DFT results

Q: What does HSE06 give for B-tantalum(V) oxide (uniaxially strained by +1.5% along [100])?
A: The lattice parameter a is 13.01 angstrom, the b lattice parameter is 4.853 angstrom, the c is 5.519 angstrom, the ρ is 8.670 g/cm^3, the average nearest-neighbor distance is 1.896 angstrom and the d_min(Ta–first shell) is 1.840 angstrom.
In the lab, Ta2O5 (C2/c) shows a = 12.785, b = 4.854, c = 5.528 Å (X-ray powder diffraction, on the paper's own axes). In the lab, unstrained Ta2O5 (rhombic) shows a density of 8.2 g/cm³.

Task: estimate the MACE-MPA-0 (machine-learned potential) result for tetragonal V4MnIr5 (P4/mmm, tetragonal).
Answer: bulk elastic modulus 230 GPa

Task: estimate the r2SCAN result for MnFe3B4 (Pmm2) (remark: doubtful).
Answer: Hill-averaged shear modulus GH 181.4 GPa, VRH Young's modulus 435.3 GPa, mL (most magnetic element) 0.015 μ_B, Poisson's ratio νH in the Hill approximation 0.200, longitudinal wave velocity of the polycrystalline aggregate 8.472 km s⁻¹ and speed of sound (shear waves, polycrystal) 5.189 km s⁻¹

Q: What does N12 give for triclinic C16H10ZnN4O2 (P-1, triclinic) (at 6 GPa)?
A: The harmonic average of the effective mass of holes over crystal directions is 1.706 m_e.